Formula	Symmetry	Case	Functional	Remark	top zone-centre optical mode [cm^-1]	observed
zinc blende BP	F4̄3m	+2% uniaxial deformation along [110]	DFT (r2SCAN)	without LO-TO splitting	817	unstrained BP (zinc blende, F-43m): highest zone-centre phonon 794 cm⁻¹ (300 K, Raman scattering)
tetragonal SrLiZn	P4/nmm	-	DFT-PBEsol	without LO-TO splitting	293	-
tetragonal BaNiSn₃	I4mm	+2% (001) biaxial strain, out-of-plane dimension fixed	DFT-PBEsol	without LO-TO splitting	191	-
Al6Si5	R-3c	-	hybrid DFT (HSE06)	without LO-TO splitting	440	-
orthorhombic MgZn₄Se₄Te	Imm2	-	DFT-PBEsol	without LO-TO splitting	323	-
chalcopyrite ZnGeSb₂	-	+3% (001) biaxial strain, out-of-plane dimension fixed	DFT (r2SCAN)	without LO-TO splitting	210	-
monoclinic Hg₃In₃As₂PSe₃	Cm	-	optPBE-vdW	without LO-TO splitting	291	-
monoclinic SbNO	Cc	+1% (001) biaxial strain, out-of-plane dimension fixed	DFT (r2SCAN)	without LO-TO splitting	887	-
cubic Ti₂MoAl	Fm3̄m	-	PET-OMAD-S (machine-learned potential)	without LO-TO splitting	343	-
tetragonal PrTeF	P4/nmm	-	SevenNet-l3i5 (machine-learned potential)	without LO-TO splitting	243	-
triclinic MgHgSn₂As₃P	P1	-	DFT (r2SCAN)	without LO-TO splitting	343	-
trigonal Ti₃Ta₃Al₂C₄	P3̄m1	-	PET-MAD-S 1.6 (machine-learned potential)	without LO-TO splitting	662	-
rhombohedral Zn₂SeTe	R3̄m	-	DFT-PBEsol	without LO-TO splitting	164	-
tetragonal SrBe₂As₂	I4/mmm	-	PET-MAD-S 1.6 (machine-learned potential)	without LO-TO splitting	529	-
rhombohedral GeSn₂S₆	R3̄	-	rVV10	without LO-TO splitting	329	-
monoclinic La₆BiPSe₄	C2/m	-	DFT (r2SCAN)	without LO-TO splitting	234	-